Calculated properties

| Compound | Space group | Case | Method | Result | experimental value |
|---|---|---|---|---|---|
| wurtzite gallium phosphide | P63mc | (11-20) in-plane biaxial strain of +1.5% | DFT-PBEsol | a-axis length 3.867 angstrom; c-axis length 6.410 angstrom; D_calc 4.076 g/cm^3; average nearest-neighbour interatomic distance 2.361 angstrom; shortest center-to-vertex distance in the Ga coordination polyhedron 2.361 angstrom; longest Ga–neighbour distance in the first coordination sphere 2.388 angstrom | GaP (P63mc): a = 3.842, c = 6.335 Å (nanostructure, synchrotron X-ray diffraction); unstrained GaP (cubic -43m, F-43m): density 4130 kg/m³ |
| wurtzite ZnSe | P63mc | +1.5% biaxial strain in the (0001) plane | DFT-PBE | a-axis length 4.109 angstrom; c-axis length 6.599 angstrom; D_calc 4.968 g/cm^3; average nearest-neighbour interatomic distance 2.493 angstrom; shortest center-to-vertex distance in the Zn coordination polyhedron 2.493 angstrom; longest Zn–neighbour distance in the first coordination sphere 2.506 angstrom | unstrained ZnSe (hexagonal, P63mc): a = 3.996, c = 6.54 Å; unstrained ZnSe (wurtzite, P63mc): density 5.26 g/cm³ (300 K) |
| In6PtGe2O9 | Fm-3m | - | DFT-PBE | a-axis length 10.22 angstrom; D_calc 7.290 g/cm^3; average nearest-neighbour interatomic distance 2.055 angstrom; shortest center-to-vertex distance in the O coordination polyhedron 1.780 angstrom; longest O–neighbour distance in the first coordination sphere 2.647 angstrom | a = 10.06 Å (single crystal, diffraction) |
| RuCo4Si10 | R-3m | - | DFT-PBE | a-axis length 3.784 angstrom; c-axis length 48.15 angstrom; D_calc 5.153 g/cm^3; average nearest-neighbour interatomic distance 2.313 angstrom; shortest center-to-vertex distance in the Ru coordination polyhedron 2.450 angstrom; longest Ru–neighbour distance in the first coordination sphere 2.553 angstrom | - |
| C49 titanium disilicide | - | - | DFT-PBE | a-axis length 3.547 angstrom; length of lattice vector b 13.56 angstrom; c-axis length 3.578 angstrom; D_calc 4.017 g/cm^3; average nearest-neighbour interatomic distance 2.503 angstrom; shortest center-to-vertex distance in the Si coordination polyhedron 2.402 angstrom | density 3.85 g/cm³ (C49, X-ray); TiSi2 (Cmcm): a = 3.55, b = 13.49, c = 3.55 Å (film, X-ray diffraction, on the paper's own axes) |
| trigonal Sc5InN6 | P-3m1 | - | DFT (LDA) | a-axis length 3.161 angstrom; c-axis length 15.37 angstrom; D_calc 5.288 g/cm^3; average nearest-neighbour interatomic distance 2.221 angstrom | - |
| tetragonal PbSnSeTe | P4/mmm | uniaxial [110] strain of +2% | DFT-PBEsol | a-axis length 4.449 angstrom; c-axis length 6.193 angstrom; D_calc 7.215 g/cm^3; average nearest-neighbour interatomic distance 3.096 angstrom; shortest center-to-vertex distance in the Pb coordination polyhedron 3.096 angstrom; longest Pb–neighbour distance in the first coordination sphere 3.178 angstrom | - |
| orthorhombic PdNiGeSi | Pmc21 | uniaxial [100] strain of +1.2% | DFT (LDA) | a-axis length 3.457 angstrom; length of lattice vector b 5.874 angstrom; c-axis length 5.360 angstrom; D_calc 8.112 g/cm^3; average nearest-neighbour interatomic distance 2.335 angstrom; shortest center-to-vertex distance in the Si coordination polyhedron 2.320 angstrom | - |
| tetragonal TaV4Al3 | I4/mcm | - | DFT-PBE | a-axis length 9.905 angstrom; c-axis length 4.920 angstrom | - |
| Li2ClI | R-3m | -3.6% biaxial strain in the (10-10) plane | DFT (LDA) | a-axis length 3.910 angstrom; c-axis length 17.95 angstrom; D_calc 3.824 g/cm^3; average nearest-neighbour interatomic distance 2.573 angstrom; shortest center-to-vertex distance in the Cl coordination polyhedron 2.501 angstrom; longest Cl–neighbour distance in the first coordination sphere 2.705 angstrom | - |
| Mg3Zn2S5 | I4/mmm | at 20 GPa | DFT-PBE | a-axis length 3.454 angstrom; c-axis length 24.42 angstrom; D_calc 4.149 g/cm^3; average nearest-neighbour interatomic distance 2.421 angstrom; avg. NN distance at the S site (6 neighbors) 2.442 angstrom | - |
| MgZnO2 | Pmn21 | +1% biaxial strain in the (001) plane | DFT-PBEsol | a-axis length 3.301 angstrom; length of lattice vector b 5.527 angstrom; c-axis length 5.453 angstrom; D_calc 4.062 g/cm^3; average nearest-neighbour interatomic distance 1.953 angstrom; shortest center-to-vertex distance in the O coordination polyhedron 1.951 angstrom | - |
| trigonal Zn4TeSSe2 | P3m1 | (0001) in-plane biaxial strain of +2% | DFT (r2SCAN) | a-axis length 4.117 angstrom; c-axis length 39.29 angstrom; D_calc 5.003 g/cm^3; average nearest-neighbour interatomic distance 2.449 angstrom; shortest center-to-vertex distance in the Te coordination polyhedron 2.582 angstrom; longest Te–neighbour distance in the first coordination sphere 2.648 angstrom | - |
| Li8CeO6 | R-3 | - | DFT-PBEsol | a-axis length 5.580 angstrom; c-axis length 16.02 angstrom; D_calc 3.364 g/cm^3; average nearest-neighbour interatomic distance 1.939 angstrom | a = 5.643, c = 16.027 Å (X-ray diffraction) |
| trigonal Hf3S5Se | P3m1 | - | PBE+D3(BJ) | a-axis length 3.618 angstrom; c-axis length 17.43 angstrom; D_calc 6.509 g/cm^3; average nearest-neighbour interatomic distance 2.550 angstrom | - |
| TiNb2N3 | C2/m | - | DFT-PBE | a-axis length 5.344 angstrom; length of lattice vector b 9.242 angstrom; c-axis length 5.351 angstrom; D_calc 7.336 g/cm^3; average nearest-neighbour interatomic distance 2.144 angstrom; lattice angle β of the conventional cell 109.2 deg | - |